Calculated properties

According to rVV10, N3SO2F (space group Cc) (at 1.5 GPa) has a mean atomic volume of 13 Å3/atom.
According to r2SCAN, tetragonal W2Ca3N6 (space group I4/mmm, #139) (biaxially strained by -1.2% in the (001) plane) (remark: without LO-TO splitting) has a maximum zone-center phonon frequency (no LO-TO splitting) of 933 cm-1.
According to HSE06, tetragonal ordered Mg0.6Cd0.4Se (space group I-4m2, #119) has a calculated density of 4.197 g/cm3, an average nearest-neighbor distance of 2.603 Å, a cell length a of 4.270 Å, a unit-cell edge length c of 30.06 Å and an average nearest-neighbor distance at the 4-coordinate Cd site of 2.653 Å.
According to AM05, CsNa2P (space group Pmmn) has a v_t (polycrystal) of 1.712 km/s and a Debye temperature from elastic constants of 179.0 K.
At the PBEsol level, CaLaIrIn (space group Amm2) shows an incompressibility of 59 GPa.
According to LDA, molybdic oxide-II (space group P21/m, #11) has a mean atomic volume of 12 Å3/atom. Measurements on MoO3 (Pnma) find a volume of 12.69 Å³/atom (diffraction).
According to PET-OMat-S (machine-learned potential), tetragonal In3LiAs2Te2 (space group P-4m2, #115) has an incompressibility of 33 GPa.
At the PBEsol level, rhombohedral gadolinium nickelate (space group R-3c, #167) shows a single-crystal elastic constant C12 of 181.9 GPa, a single-crystal elastic constant C13 of 141.8 GPa, a single-crystal elastic constant C33 of 285.4 GPa, a single-crystal elastic constant C44 of 74.47 GPa, a ν_VRH of 0.344 and an isotropic aggregate V_P of 5.915 km/s.
At the MACE-MPA-0 (machine-learned potential) level, tetragonal zinc carbodiimide (space group I-42d, #122) (at 2 GPa) shows a mean atomic volume of 13 Å3/atom. Experiment gives ZnCN2 (I-42d) at ambient pressure a volume of 13.16 Å³/atom (293 K, diffraction).
At the evGW@r2SCAN level, tetragonal Ca2OTe (space group P4/nmm, #129) shows a calculated minimum direct energy gap of 3.814 eV.
According to PBEsol, tetragonal Al4NP2Sb (space group P-4m2, #115) (biaxially strained by +0.8% in the (110) plane) has a ΔE vs. the undeformed cell of 1.079 meV per atom and an average of the two in-plane principal stresses (tension taken as positive) of 1.115 GPa.
At the HSE12s level, orthorhombic InAl2Co3Ir3Sc3 (space group Imm2, #44) shows a mean atomic volume of 15 Å3/atom.
At the vdW-DF-C09 level, YRuGa5 (space group P4/mmm) shows an average DOS within approximately ±0.2 eV of the Fermi level of 0.339 states/eV per atom.
At the PET-OMat-S (machine-learned potential) level, orthorhombic AlGaAsSb (space group Pmm2, #25) (at 3 GPa) shows a mean atomic volume of 26 Å3/atom.
According to r2SCAN, tetragonal Rh2ScSi2 (space group I4/mmm, #139) has a formation energy per atom of -1.1 eV/atom.
According to vdW-DF2, tetragonal NiPdMg2 (space group P4/mmm, #123) (remark: doubtful: it relaxed to a cell whose proportions differ from the given one's by over 8%) has an average DOS within approximately ±0.2 eV of the Fermi level of 0.501 states/eV per atom and an average v_F of 5.276 10⁵ m/s.